First-principles data

In experiments on Ga2O3 (R-3c), the Young's modulus is 283.4 GPa (film, (0001) face, nanoindentation). In experiments on Ga2O3 (β, C2/m), the shear modulus is 88 GPa (single crystal). At the r²SCAN level, corundum-type gallium oxide shows a shear modulus of 104 GPa and a Young's modulus of 271 GPa.
At the r²SCAN+rVV10 level, HgBe3O4 (P2_1, monoclinic) shows a magnetic moment of 0.00 μB/atom.
At the r²SCAN+rVV10 level, Sc2SiSe5 (P-1) shows a formation energy of -1.31 eV/atom.
At the r²SCAN level, Ti4Fe16AlSi11 (I4/mmm) shows a volume of 10.8 Å³/atom.
At the r²SCAN level, the (110) surface of Cs2LaF5 (Cmcm) shows a surface energy of 0.23 J/m2.
At the r²SCAN level, Y3WN5 (C2/m) shows a volume of 14.5 Å³/atom.
According to r²SCAN, MgBe8C3N2 (I-4m2) has a magnetic moment of 0.00 μB/atom.
According to r²SCAN, Mg3InN3 (P2/m, monoclinic) has a density of 4.06 g/cm³, an energy above competing phases of 48 meV/atom and a cohesive energy of 3.77 eV/atom.
At the r²SCAN level, CrGe2 (Pnma, orthorhombic) shows a shear modulus of 77 GPa and a Young's modulus of 174 GPa.
At the r²SCAN level, Hf2MnIn (P4/mmm, tetragonal) shows a shear modulus of 59 GPa and a Young's modulus of 154 GPa.
At the HSE06 level, SmMn2InSi2O10 (C2) (remark: 4f levels left out) shows a calculated band gap of 3.52 eV.
According to r²SCANh, LiCaCuS2 (P3m1, trigonal) has a formation energy of -1.54 eV/atom.